First-principles data

r2SCAN+D3(BJ) predicts that BiP5 (Cm) has a V/N of 22 A^3/atom.
MACE-MPA-0 (machine-learned potential) predicts that cubic ZrGe (zirconium monogermanide) (Fm3̄m) has a V/N of 20 A^3/atom.
DFT (r2SCAN) predicts that hexagonal ZnTe (zinc telluride) (P6₃mc) has a V/N of 29 A^3/atom. In the lab, ZnTe (F-43m) shows a volume of 28.08 Å³/atom (diffraction).
PET-MAD-S 1.6 (machine-learned potential) predicts that SrNaN (Cmcm) has a V/N of 18 A^3/atom.
HISS+SOC predicts that tetragonal La₂ScRhZn₂ (I4/mmm) has a V/N of 23 A^3/atom.
DFT-PBEsol predicts that tetragonal BeCdSn₂Sb₄ (I4̄2m) has a V/N of 31 A^3/atom.
HSE12s gives orthorhombic La₂Zn₂GeSn (Amm2) a V/N of 25 A^3/atom.
DFT (LDA) predicts that orthorhombic PbSnSeTe (Amm2) (+2% isotropic strain within the (010) plane) has a V/N of 29 A^3/atom.
PET-OMAD-S (machine-learned potential) predicts that monoclinic Ir₄Tl₄AlB (C2/m) has a V/N of 17 A^3/atom.
PET-OMAD-S (machine-learned potential) predicts that TiTaRu4Al2 (P4/mmm) has a V/N of 14 A^3/atom.
AM05 predicts that rhombohedral Hg₂Zn₃S₃Se₂ (R3m) has a V/N of 23 A^3/atom.
DFT (r2SCAN) gives cubic LiGaC (F4̄3m) (remark: doubtful: two programs disagree under PBEsol) a V/N of 10 A^3/atom.